Al2FeCu2 (space group I4/mmm) by MS-PBEl -> computed energy gap 0.00 eV
Zn3Cd3S2Se4 (space group Pm) by HSE -> computed energy gap 1.76 eV
Ti3C2Si (space group P6_3/mmc) by DFT-LDA -> computed energy gap 0.00 eV; vs lab value: band gap = 0 eV (a metal, no gap)
Cs2GeCl3Br (space group I4mm) by DFT-LDA -> computed energy gap 1.55 eV
A15 Mo3Pt (space group Pm-3n), at 20 GPa by HSE -> computed energy gap 0.00 eV; vs lab value: Mo3Pt (A15, Pm-3n) at ambient pressure: band gap = 0 eV (a metal, no gap)
Mg2AuInS4 (space group I-42m), +3% biaxial strain in the (001) plane, other dimensions held by PBE0-1/3 -> computed energy gap 3.29 eV
tetradymite-type Bi2Te2Se (space group R-3m), uniaxial [11-20] strain of +1.5% by PBE0 -> computed energy gap 1.08 eV; vs lab value: Bi2Te2Se (R-3m): band gap = 0.3 eV (n-type)
PuSi2 (space group Cmmm) by HISS -> computed energy gap 0.00 eV